hexagonal ReTiTe4 in #187, at a pressure of 3 GPa / rVV10 (remark: doubtful) / DOS at EF: 0.769 states/eV per atom
β-silicon nitride in #176 / revPBE+D3(BJ) (remark: doubtful: it includes the strain energy of another functional's geometry) / relative energy E_rel (reference: P31c structure): -7.63 meV/atom
Bi4NO4I in C2/m / MACE-MPA-0 (machine-learned potential) / minimum optical phonon frequency ω_min at the Γ point (imaginary modes negative): -159.8 cm-1
B2 cesium hydride / PET-MAD-S 1.6+D3(BJ) (machine-learned potential) / cell volume per atom: 27 A^3/atom [measured: CsH (Fm-3m): volume = 32.40 Å³/atom (diffraction)]
VSeTe, 2D form / MS2 / max. atomic spin moment ms: 0.949 μB
trigonal ScYCe2O6 in #156, shear strain of +3% between the [0001] and [1-100] directions / GGA-PBEsol / calculated VBM–CBM gap: 0.0 eV
tetragonal Al8Pd4Th in #139, lattice parameters set to ThCu4Al8 values / GGA-PBEsol / K0: 173 GPa
orthorhombic InBAsSb in #25, ε_biax = -1% in the (001) plane / GGA-PBEsol / average DOS within approximately ±0.2 eV of the Fermi level: 0.447 states/eV per atom / Fermi-surface average of vF: 6.472 10⁵ m/s / strain energy per atom: 1.551 meV/atom / average in-plane normal stress (+ tensile, − compressive): -0.989 GPa
orthorhombic ordered TaAs0.5P0.5 in #44, under uniaxial strain of +1.5% in the [010] direction / r2SCAN meta-GGA / cell volume per atom: 17 A^3/atom
monoclinic Nb2ScLaO8 in #5 / MACE-MPA-0+D3(BJ) (machine-learned potential) (remark: without LO-TO splitting) / highest phonon wavenumber at q = 0 (without LO–TO splitting): 777 cm-1
MnAl in Pm-3m / GGA-PBEsol (remark: without LO-TO splitting) / highest phonon wavenumber at q = 0 (without LO–TO splitting): 347 cm-1
orthorhombic Co3La2 in #64, ε_biax = +2% in the (001) plane / GGA-PBE / maximum first-shell Co–neighbour separation r_max: 2.443 Å / (001) out-of-plane strain: -3.590 %
orthorhombic NbTiO4 in #65 / r2SCAN meta-GGA / cell volume per atom: 11 A^3/atom
rhombohedral GeBiGaTe4 in #160, ε_biax = +2% in the (0001) plane / rev-vdW-DF2 / cell volume per atom: 30 A^3/atom
Co2Pd3Si10 in I4/mmm, +1.6% biaxial strain in the (001) plane / GGA-PBEsol / cell length a: 3.881 Å / lattice constant c: 28.76 Å / density ρ: 5.504 g cm⁻³ / mean NN distance: 2.384 Å / shortest bond length from Co to its first coordination sphere: 2.302 Å / maximum first-shell Co–neighbour separation r_max: 2.352 Å
tetragonal IrVZrSi2 in #119 / GGA-PBEsol / net magnetic moment μ: 0.4 μB per atom
orthorhombic InGa5AsSb5 in #25 / GGA-PBEsol / cell volume per atom: 29 A^3/atom
orthorhombic silica in #70, under biaxial strain of +1% in the (001) plane, other dimensions fixed / r2SCAN meta-GGA / me*: 0.51 m0 [measured: SiO2 (amorphous): electron mass = 0.5 m_e (film, tunnelling effective mass, thermally grown thin oxide, Fowler-Nordheim tunnelling)]
CdCoO3 in P4/mmm / GGA-PBE / average DOS within approximately ±0.2 eV of the Fermi level: 0.565 states/eV per atom / degree of spin polarisation around EF: -71.22 % / max. atomic spin moment ms: 1.643 μB
ZrMoP2 in Imm2, +1.5% uniaxial strain along [001] / PBE+rVV10L / cell volume per atom: 16 A^3/atom
tetragonal ordered Ba0.5Ca0.5TiO3 in #123, under uniaxial strain of +1% in the [001] direction / r²SCAN+SOC / strain energy per atom: 1.034 meV/atom / σ (uniaxial, tension positive): 2.714 GPa
trigonal Mn2CaS3 in #164 / PET-OMat-S (machine-learned potential) / K0: 65 GPa
trigonal Ba3P6N8O6 in #147, shear strain of +1.5% between the [1-100] and [11-20] directions / GGA-PBE / calculated direct gap Eg,dir: 4.791 eV
monoclinic Ta2LaYO8 in #5 / GGA-PBE / cell volume per atom: 13 A^3/atom